DFT results

SrAlSiN3 (Cc), temperature: 300; r²SCAN; κL,c(300 K) from DFT (r2SCAN) + phonon BTE: 20.70 W/m·K
Ta2CrB6 (P6/mmm); r²SCAN; principal plasma energy ratio ħω_p,mid/ħω_p,max: 1; flat-surface solar absorptance: 35 %; daylight transmittance at a film thickness of 10 nm: 22 %; localised surface plasmon Q factor (−ε1/ε2) for 633 nm light: 0.33; R at 633 nm: 62 %; polarization contrast in reflectance at 633 nm: 4 points
ZnMoN2(0001) surface (P63/mmc); r²SCAN (remark: may be polar); surface energy: 2.3 J m⁻²
GeSi3O8 (Immm); HSE; theoretical minimum direct band gap: 6.05 eV
Ba2AgTeO6 (I4/m), (112) surface; r²SCAN; surface energy: 0.8 J m⁻²
Ba2PbO3 (P21/c), wavelength: 355, thickness: 2000, diameter: 50, bias: 3, gap: HSE06, bands: semilocal, electron mobility: 6, hole mobility: 1; HSE06, with r²SCAN's spin-orbit correction (remark: with an input set by hand); theoretical band gap energy Eg of the photodiode material: 3.40 eV
K4ZnW3O12 (P-1); HSE; theoretical VBM–CBM gap: 6.1 eV
ScTaOs2 (Fm-3m); r²SCAN; ΔHf: -0.6 eV/atom
CdAlSbSe (R3m); r²SCAN; atomic volume: 29 A^3/atom
NiSnBr6 (P-31c), temperature: 300; Boltzmann equation in PET-OMat, on a structure that the potential relaxed and DFT didn't; mean ratio of phonon linewidth to phonon frequency at 300 K from the Boltzmann equation with MLIP force constants: 3.08 %; off-diagonal fraction κOD/κL at 300 K (phonon Boltzmann transport, MLFF): 3.92 %; Γ_4ph/Γ_total of heat-carrying modes (300 K, BTE, ML potential): 7.5 %; MLIP-BTE mean free path Λ50 at 50% thermal conductivity accumulation at 300 K: 44.3 nm
SnSb3 (R-3m); r²SCAN; rigidity modulus: 18 GPa; E-modulus: 46 GPa
SrYCuS3(1 0 1) surface (Pnma); r²SCAN+rVV10; surface energy: 0.8 J m⁻²
orthorhombic Cu2CdGeS4; r²SCAN; atomic volume: 20 A^3/atom [experiment: volume 19.85 Å³/atom (diffraction)]
Sm4RhIn (F-43m), (331) surface; r²SCAN; surface energy: 1.1 J m⁻²
MgCd2S3 (Imm2); perturbation theory (r²SCAN); optical dielectric constant (AMSET input): 4.8
Sc8C3OS4 (R-3m); GGA-PBEsol; bulk modulus: 136 GPa